First-principles data

Within LDA, AlGa5Sb6 [P3m1, trigonal] ((11-20) in-plane biaxial strain of -1.5%) (remark: doubtful: the gap is so narrow that the bands may be crossed or inverted) is found to have a theoretical direct gap E_g,dir of 0.021 eV.

Within GW (G0W0@LDA), wurtzite ClLi is found to have a theoretical direct gap E_g,dir of 8.768 eV. Experimentally, ClLi (rock salt, Fm-3m) has a band gap of 9.4 eV (mostly low-temperature values).

orthorhombic GeS [Pnma] (+2% uniaxial strain along [001], other dimensions held) was studied in HSE06@PBE, where its theoretical direct gap E_g,dir equals 1.886 eV. When unstrained GeS (Pnma) is measured, the smallest direct gap is 1.6 eV (single crystal, room-temperature absorption).

Within HSEsol, Cl4CuNa3 [P-43m, cubic] (in the unit cell of Na3CuBr4) is found to have a theoretical direct gap E_g,dir of 3.257 eV.

HfO6Pb2Zr [P4mm, tetragonal] was studied in r2SCAN, where its theoretical direct gap E_g,dir equals 2.917 eV.

Within LDA, La4MgOS6 [P63mc, hexagonal] (under uniaxial strain of +2% in the [0001] direction) is found to have a theoretical direct gap E_g,dir of 2.848 eV.

GeHfO6Zn2 [R3, rhombohedral] was studied in HSE06@PBE, where its theoretical direct gap E_g,dir equals 4.987 eV.

YTaO4 [P-4m2] (at 9 GPa) was studied in HSE06@PBE, where its theoretical direct gap E_g,dir equals 4.785 eV. In experiments on YTaO4 (C2/c) at ambient pressure, the optical gap is 5.0 eV (single crystal, absorption edge from Tauc plots of polarized transmittance).

CsRbPb2F6 [P4/mmm] was studied in PBE+D3(BJ), where its theoretical direct gap E_g,dir equals 2.788 eV.

ordered Ge0.5Sn2.5N4 [Pm, monoclinic] was studied in vdW-DF2 (remark: doubtful: the gap is so narrow that the bands may be crossed or inverted), where its theoretical direct gap E_g,dir equals 0.079 eV.

Within PBE, a sheet of InGaTe2 is found to have a theoretical direct gap E_g,dir of 1.469 eV.

Within PBEsol, GeSi13 [Cm, monoclinic] ((001) in-plane biaxial strain of -1.5%) is found to have a theoretical direct gap E_g,dir of 0.849 eV.

Within PBE0@PBE, GeO8SiZr2 [P-4m2, tetragonal] ((100) in-plane biaxial strain of +3%) is found to have a theoretical direct gap E_g,dir of 6.950 eV.

Within GW (G0W0@PBE), chalcopyrite MgSiN2 [I-42d] (+3% uniaxial strain along [110]) is found to have a theoretical direct gap E_g,dir of 5.056 eV. In the lab, MgSiN2 (Pna21) shows a smallest direct gap of 6.35 eV (film, optical transmittance).

Within rev-vdW-DF2, S7SeSnW3 [P3m1, trigonal] (remark: doubtful: the gap is so narrow that the bands may be crossed or inverted) is found to have a theoretical direct gap E_g,dir of 0.962 eV.

Ca2Cl3Br [P-6m2] was studied in PBEsol, where its theoretical direct gap E_g,dir equals 4.033 eV.

GeSi2N4 [Cc] was studied in PBEsol, where its theoretical direct gap E_g,dir equals 3.307 eV.

ordered Cd0.5Zn0.5Se [R3m, rhombohedral] ((0001) in-plane biaxial strain of +1.5%) was studied in GLLB-SC, where its theoretical direct gap E_g,dir equals 1.585 eV. Measurements on unstrained Cd0.5Zn0.5Se (alloy, F-43m) find a band gap of 2.1 eV (experimental value quoted from Adachi's 2009 compilation).

Within GW (G0W0@PBE), rhombohedral KNbO3 [R3m, rhombohedral] (at 2 GPa) is found to have a theoretical direct gap E_g,dir of 4.168 eV.

HfZr3O8 [P-42m] (-1% biaxial strain in the (001) plane) was studied in SCAN, where its theoretical direct gap E_g,dir equals 4.844 eV.

Within HSE06@PBE, wurtzite GaP [P63mc, hexagonal] is found to have a theoretical direct gap E_g,dir of 2.159 eV. In the lab, GaP (P63mc) shows a band gap of 2.19 eV (nanostructure, film, 10 K, photoluminescence excitation).

ordered InTe0.75S0.25 [Cmmm, orthorhombic] ((001) in-plane biaxial strain of +0.8%) was studied in HSE06@PBE, where its theoretical direct gap E_g,dir equals 0.581 eV.

Within GW (G0W0@PBE), Ba2O6TiZr [Fm-3m, cubic] (under uniaxial strain of +3% in the [001] direction) is found to have a theoretical direct gap E_g,dir of 3.734 eV.

Within PBE, Cd3PbSe2Te2 [Pm, monoclinic] ((010) in-plane biaxial strain of -0.8%) is found to have a theoretical direct gap E_g,dir of 1.028 eV.